DFT results

compound; space group; functional; result; measured
intermetallic MgTiZn2; No. 123; r2SCAN meta-GGA; "ε2 at 0.5 eV excluding the intraband (Drude) term 24; ε2 at 0.75 eV excluding the intraband (Drude) term 26; ε2 at 1 eV excluding the intraband (Drude) term 32; ε2 at 1.25 eV excluding the intraband (Drude) term 30; ε2 at 1.5 eV excluding the intraband (Drude) term 20; ε2 at 2 eV excluding the intraband (Drude) term 21"; -
intermetallic Ca2MgAg3; No. 164; r2SCAN meta-GGA; "Drude plasma energy ħΩ_p 4.75 eV; rms Fermi velocity ⟨v_F²⟩^(1/2) 6.23 ×10⁵ m/s; interconnect figure of merit ρλ 14.9 ×10⁻¹⁶ Ω m²; lowest plasma frequency ωp 4.64 eV; largest intraband plasma frequency 4.80 eV; resistivity scaling figure of merit ρλ for the best axis 14.3 ×10⁻¹⁶ Ω m²"; -
SrZrV2O8; C2/m; HSE06 hybrid DFT; "calculated direct band gap 4.58 eV; calculated band-gap energy (incl. SOC) 4.49 eV"; -
Ag5BiSe5 (silver bismuth selenide); No. 12; r2SCAN meta-GGA; g(EF) 0.37 per eV per atom; -
LuB2C2; P4/mbm; r2SCAN meta-GGA; "ħω_p (intraband, unscreened) 5.31 eV; lowest plasmon frequency 1.71 eV; photon-energy span of the clear window above the plasmon 0.00 eV; solar absorptance of an opaque sample 46 %; VLT (10 nm film) 63 %; width of the photon-energy range with hyperbolic dispersion 0.17 eV"; -
GaS; R-3m; HSE06 hybrid DFT; calculated E_gap 2.4 eV; GaS (3-layer polytype, R-3m): band gap = 2.55 eV (film, room-temperature photoluminescence)
rocksalt thulium mononitride; -; r2SCAN meta-GGA; "electron effective mass mn* (density of states) 0.59 m_0; effective density of states at the conduction band edge at 300 K 1.2e+19 cm⁻³; effective mass (holes) 0.48 m_0; hole DOS effective mass 1.2 m_0; effective valence band density of states (300 K) 3.2e+19 cm⁻³; VB1–VB2 splitting 0.00 eV"; -
intermetallic BaIrZn2Al; No. 123; r2SCAN meta-GGA; ρ × λ (worst axis) 37.0 ×10⁻¹⁶ Ω m²; -
Na3UGe2Se6; No. 12; r²SCAN+rVV10; ΔHf -1.0 eV/atom; -
intermetallic V2Ir5Pt; No. 38; r2SCAN meta-GGA; ΔHf -0.5 eV/atom; -
BiMn2InO6; R3; r²SCAN+U; net μ_spin (SOC) 8.00 μB per formula unit; -
intermetallic HfCuAu4; No. 12; r2SCAN meta-GGA; "ε2 at 0.5 eV excluding the intraband (Drude) term 50; ε2 at 0.75 eV excluding the intraband (Drude) term 29; ε2 at 1 eV excluding the intraband (Drude) term 18; ε2 at 1.25 eV excluding the intraband (Drude) term 14; ε2 at 1.5 eV excluding the intraband (Drude) term 12; ε2 at 2 eV excluding the intraband (Drude) term 12"; -
C18H20Cl6N2O2Pt; No. 2; r²SCAN+rVV10; "electron effective mass mn* (density of states) 4.0 m_0; effective density of states at the conduction band edge at 300 K 2e+20 cm⁻³; energy separation between the two lowest conduction bands 0.02 eV; effective mass (holes) 9.8 m_0; hole DOS effective mass 9.7 m_0; effective valence band density of states (300 K) 7.6e+20 cm⁻³"; -
pyrite-type platinum dinitride; -; r2SCAN meta-GGA; "bulk/shear modulus ratio 1.57; longitudinal speed of sound 6.70 km s⁻¹; S-wave velocity VS 3.93 km s⁻¹; mean acoustic wave velocity 4.36 km s⁻¹; characteristic Debye temperature Θ 617 K; minimum lattice contribution to the thermal conductivity 1.8 W/(m K)"; -
O3-lithium chromite; -; r²SCAN+U; largest local spin moment inside an integration sphere 2.41 μ_B; ordered moment = 2.68 μB (for Cr, neutron diffraction)
Hf2Ir5Ga; Pbam; r2SCAN meta-GGA; "Ga 4p electron count per atom (filled states) 2.4; barycentre of the filled part of the Ga 4p band referenced to the Fermi energy -4.10 eV"; -
intermetallic Hf3PdAu2Al3; No. 189; r2SCAN meta-GGA; volume per atom 18 Å³ per atom; -
SrSnN (strontium tin nitride); No. 129; r2SCAN meta-GGA; average imaginary part of the interband relative permittivity (800–2500 nm) 4.8; -
Rh4Ge3Sb; No. 6; r2SCAN meta-GGA; "perceptual lightness L* 77; a* (CIELAB colour) -2; b* coordinate in CIELAB colour space 3; CIELAB chroma C* 4"; -
CaGaSi (calcium gallium silicide); No. 194; r2SCAN meta-GGA; "reflectivity at 450 nm 45 %; reflectivity at 550 nm 42 %; reflectivity at 633 nm 33 %; reflectivity at 650 nm 33 %"; -
CrPd4Au; C2/m; r2SCAN meta-GGA; "Cr 3d electron count per atom (filled states) 4.8; barycentre of the filled part of the Cr 3d band referenced to the Fermi energy -1.66 eV; Pd 4d electron count per atom (filled states) 9.4; barycentre of the filled part of the Pd 4d band referenced to the Fermi energy -2.51 eV; Au 5d electron count per atom (filled states) 9.7; barycentre of the filled part of the Au 5d band referenced to the Fermi energy -4.42 eV"; -
SrYF5 (strontium yttrium fluoride); No. 123; r2SCAN meta-GGA; "Y 4d electron count per atom (filled states) 0.9; occupied Y 4d band center relative to the valence band maximum -3.37 eV; F 2p electron count per atom (filled states) 5.7; occupied F 2p band center relative to the valence band maximum -2.18 eV"; -
intermetallic Rh2GaSn; No. 123; r2SCAN meta-GGA; "mean atoms-in-molecules (AIM) charge on Rh -0.63 e; mean atoms-in-molecules (AIM) charge on Ga 0.62 e; mean atoms-in-molecules (AIM) charge on Sn 0.64 e"; -
Sr3CaCoO6; R-3c; HSE06 hybrid DFT; calculated E_gap 3.0 eV; -